Calculated properties

Q: What does r²SCAN give for hexagonal Zn$_2$Cs$_2$AsSb [P$\bar{6}$m2, #187]?
A: The formation enthalpy is -0.51 eV/atom.

Task: estimate the HISS result for SrRuO4F [C2/m] (on the lattice of CaRuO4F).
Answer: largest local magnetic moment (spin contribution) 0.457 Bohr magnetons

Q: What does r²SCAN give for rhombohedral HgPdF$_6$ [R$\bar{3}$, #148] (on the lattice of NiHgF6)?
A: The mean nearest-neighbor separation is 1.952 Å and the ⟨d$_{NN}$⟩ (Pd site, 6-fold coordination) is 1.906 Å.

Task: estimate the rSCAN result for orthorhombic Zr$_3$SiO [Cmcm, #63] (remark: doubtful: it includes the strain energy of another functional's geometry).
Answer: formation enthalpy -1.68 eV/atom

Task: estimate the TM result for tetragonal AlZn$_2$LiO$_4$ [I$\bar{4}$2m, #121] (remark: doubtful: it includes the strain energy of another functional's geometry).
Answer: formation enthalpy -2.09 eV/atom

Q: What does GGA-PBEsol give for TiO [P-62m] (+1.5% biaxial strain in the (0001) plane)?
A: The V/N is 10.3 Å³ per atom.
When unstrained TiO (Fm-3m) is measured, the volume is 9.89 Å³/atom (diffraction).

Q: What does rVV10 give for tetragonal ordered Mg$_{0.5}$Cd$_{0.5}$At$_2$ [I4$_1$/a, #88]?
A: The bulk modulus B is 16 GPa.

Task: estimate the GGA-PBEsol result for cubic IrMoTa$_2$ [Fm$\bar{3}$m, #225] (on the lattice of Ta2NbIr) (remark: without LO-TO splitting).
Answer: highest Γ-point phonon frequency 220 cm⁻¹